| Formula | Symmetry | Case | experimental value | Functional | Remark | Result |
|---|---|---|---|---|---|---|
| rocksalt BaTe | #225 | - | - | GW (G0W0 from r2SCAN) | - | theoretical electronic band gap 2.8 eV |
| CoTi$_3$Zr$_3$Se$_2$ | #189 | - | - | HSE06 hybrid DFT | doubtful: it includes the strain energy of another functional's geometry | E$_f$ -0.8 eV atom⁻¹ |
| Fr2Rb6TeSe3 | Fmm2 | - | - | DFT (PBEsol) | - | total (electronic + ionic) dielectric constant 7 |
| Al$_3$Ni$_2$Co | #164 | - | - | DFT (PBEsol) | - | ρ$_{ab}$ (phonon-limited, 300 K) 8.670 micro-ohm cm; phonon-limited resistivity along the c axis at room temperature 8.781 micro-ohm cm; electron-phonon mass enhancement parameter λ 0.293; average distance an electron travels between collisions at room temperature 15.00 nm |
| MoNi | Pmma | - | - | r2SCAN meta-GGA | - | density 9.972 g cm⁻³; average nearest-neighbour interatomic distance 2.583 Å; a 4.251 Å; cell length b 2.605 Å; unit-cell edge length c 4.652 Å; ⟨d$_{NN}$⟩ (Ni site, 12-fold coordination) 2.623 Å |
| ZnPb$_2$Cd$_2$Se$_5$ | #160 | - | - | mBEEF | doubtful | harmonic mean of the directional hole effective masses 0.470 m₀ |
| Cu$_4$PdSr | #187 | - | - | DFT (PBEsol) | - | bulk modulus B$_0$ 105 GPa |
| Ba2MgS2I2 | I4/mmm | - | - | r2SCAN meta-GGA | without LO-TO splitting | highest-frequency Γ mode without LO–TO splitting 341 cm^-1 |
| NaSbS | P21/m | - | - | r2SCAN meta-GGA | - | E$_f$ -0.7 eV atom⁻¹ |
| Ir$_3$Mn$_3$Mo$_3$Si$_2$Ge | #44 | - | - | r2SCAN meta-GGA | doubtful | V/N 14 Å³ per atom |
| GaIn$_2$P$_3$ | #156 | - | - | HSE06 hybrid DFT | - | theoretical smallest valence-to-conduction band gap at the same k-point 1.379 eV |
| CoRuZrSc | #99 | - | - | TPSS | - | density of states within about 0.2 eV of the Fermi energy 0.426 states/eV per atom; average Fermi velocity 3.425 10⁵ m/s |
| ZnTe | P6422 | -1.2% biaxial strain in the (11-20) plane | unstrained ZnTe (zinc blende, F-43m): highest zone-centre phonon = 177 cm⁻¹ (single crystal, 300 K, off-resonance Raman) | SevenNet-0+D3(BJ) (machine-learned potential) | without LO-TO splitting | highest-frequency Γ mode without LO–TO splitting 186 cm^-1 |
| IrLiTe$_2$ | #164 | +4.5% shear, axes [11$\bar{2}$0] and [1$\bar{1}$00] | - | BEEF-vdW | - | theoretical electronic band gap 0.0 eV |
| BeCsBrCl$_2$ | #9 | -1.2% uniaxial strain parallel to [100] | - | r2SCAN meta-GGA | - | total (electronic + ionic) dielectric constant 5 |
| Cd$_2$CaNa$_2$Te$_4$ | #12 | - | - | DFT (PBEsol) | - | V/N 31 Å³ per atom |
| ZrBaN$_2$ | #129 | at 4 gigapascals | - | r2SCAN meta-GGA | without LO-TO splitting | highest-frequency Γ mode without LO–TO splitting 733 cm^-1 |
| CuRh$_3$ | #123 | - | - | PET-OMAD-S (machine-learned potential) | - | elastic modulus C$_{44}$ 153.5 GPa; Poisson's ratio ν$_H$ in the Hill approximation 0.282; polycrystalline P-wave velocity 5.958 km/s; isotropic aggregate V$_S$ 3.283 km/s; Θ$_D$ (elastic) 462.9 K |
| TaAg$_3$SSe$_3$ | #160 | -1.5% isotropic strain within the (0001) plane | - | DFT (PBEsol) | without LO-TO splitting | highest-frequency Γ mode without LO–TO splitting 379 cm^-1 |
| MoNbSi | #189 | - | - | DFT (PBEsol) | - | theoretical electronic band gap 0.0 eV |
| AlCu$_2$Ba | #166 | +1.5% uniaxial strain parallel to [0001] | - | HSE06 hybrid DFT | - | V/N 24 Å³ per atom |
| monoclinic HfO$_2$ | #14 | at 6 gigapascals | HfO2 (P21/c) at ambient pressure: highest zone-centre phonon = 773 cm⁻¹ (Raman scattering) | r2SCAN meta-GGA | without LO-TO splitting | highest-frequency Γ mode without LO–TO splitting 782 cm^-1 |
| Ga$_3$InTe$_2$S$_2$ | #156 | +3.38% shear, axes [1$\bar{1}$00] and [11$\bar{2}$0] | - | DFT-LDA | - | elastic strain energy 2.287 meV per atom; shearing stress (τ) 0.861 GPa |
| SnInAu$_2$ | #119 | - | - | DFT-LDA | doubtful: it includes the strain energy of another functional's geometry | E$_f$ 0.0 eV atom⁻¹ |